formula & symmetry & case & experimental value & functional & remark & average volume per atom [Å³ per atom] \\
\hline
hexagonal intermetallic Pd2Cd & P63/mmc & - & - & PET-MAD-S 1.6 (machine-learned potential) & - & 17 \\
tetragonal tin oxide SnO2 & P42/nmc & - & SnO2 (P42/mnm): volume 11.92 Å³/atom (diffraction) & PET-OMAD-S+D3(BJ) (machine-learned potential) & - & 11 \\
rhombohedral intermetallic Co3Ag3Sn2 & R3m & - & - & LDA & - & 16 \\
rhombohedral lead silicide PbSi7 & R3m & - & - & MACE-MPA-0 (machine-learned potential) & - & 23 \\
orthorhombic silver copper sulfide AgCuS & Cmcm & - & volume 18.00 Å³/atom (diffraction) & PBEsol+D3(BJ) & doubtful: it relaxed to a cell whose proportions differ from the given one's by over 8% & 16 \\
Ga2NP & R-3m & - & - & PET-OMAD-S (machine-learned potential) & - & 13 \\
rhombohedral magnesium cadmium zinc oxide Mg2CdZnO4 & R3m & - & - & WC & - & 10 \\
B2 LiHg & - & - & volume 17.76 Å³/atom (diffraction) & PET-MAD-S 1.6 (machine-learned potential) & - & 18 \\
B2 HfCo & Pm-3m & - & volume 15.84 Å³/atom (diffraction) & PBE & - & 16 \\
tetragonal Li2CdSiSe4 & I-4 & - & - & PET-OMat-S (machine-learned potential) & - & 25 \\
Mg2SnGeO6 & R3 & - & - & PBE & - & 11 \\
orthorhombic intermetallic Re2NiSn & Ama2 & - & - & PBE & - & 15 \\
monoclinic Pt2SSe3 & P21/m & -0.5% strain applied along the [001] axis & - & PBE+D3(BJ) & - & 19 \\
hexagonal AlBNP & P-6m2 & - & - & PET-MAD-S 1.6+D3(BJ) (machine-learned potential) & - & 14 \\
tetragonal PtOS & P4/nmm & - & - & PBE+D3(BJ) & - & 13 \\
IrPd2Au3 & C2/m & -0.8% biaxial strain in the (100) plane & - & BLYP & - & 18 \\